Cu<sub>2</sub>SnAs<sub>2</sub> in I-42d, No. 122, constrained to the Cu<sub>2</sub>GeAs<sub>2</sub> lattice by DFT (PBEsol) → reflectance at 589 nm 57.34 %, optical constant n at 589 nm 5.346, absorption index k at 589 nm 3.140, optical constant n at 193 nm 1.370, absorption index k at 193 nm 2.448
Pd2Si in P63/mmc by DFT (PBEsol) → cell volume per atom 13.9 Å^3/atom; vs measured: Pd2Si (P-62m): volume = 13.94 Å³/atom (diffraction)
Sc<sub>2</sub>InS in R-3m, No. 166, uniaxial strain ε = +1.5% along [1-100] by PET-MAD-S 1.6 (machine-learned potential) → strain energy per atom 1.434 meV per atom, tension-positive uniaxial stress 1.436 GPa
MnAu3 in I4/mmm by DFT (r2SCAN) (remark: not the ground state) → elastic stiffness constant C<sub>13</sub> 129.9 GPa, elastic stiffness constant C<sub>33</sub> 162.8 GPa, elastic stiffness constant C<sub>44</sub> 43.84 GPa, maximum local spin moment 4.458 μ_B, ν<sub>VRH</sub> 0.404, longitudinal sound velocity v<sub>l</sub> (polycrystalline) 3.354 km/s
GeP in P-3m1, No. 164 by optB88-vdW → K<sub>0</sub> 37 GPa
TiZrTaSe6 in P3m1 by DFT (r2SCAN) → density of states N(E) averaged over approximately E<sub>F</sub> ± 0.2 eV 0.364 states/eV per atom
Al<sub>2</sub>IrCrO<sub>8</sub> in Cmmm, No. 65 by DFT (r2SCAN) → crystal density 6.193 g cm⁻³, average nearest-neighbor distance 1.883 Å, a-axis lattice constant 6.168 Å, cell parameter along the b axis 6.315 Å, length of lattice vector c 5.867 Å, avg. NN distance at the Al site (6 neighbors) 1.898 Å
Ba<sub>4</sub>NiBiO<sub>8</sub> in Cmmm, No. 65, uniaxial strain ε = +3% along [001] by PBEsol+DMFT → maximum dynamically screened moment of a d shell in the paramagnetic state 0.661 μ_B, largest instantaneous d-shell moment m<sub>inst</sub> 1.319 μ_B, quasiparticle mass enhancement factor m*/m<sub>b</sub> 2.800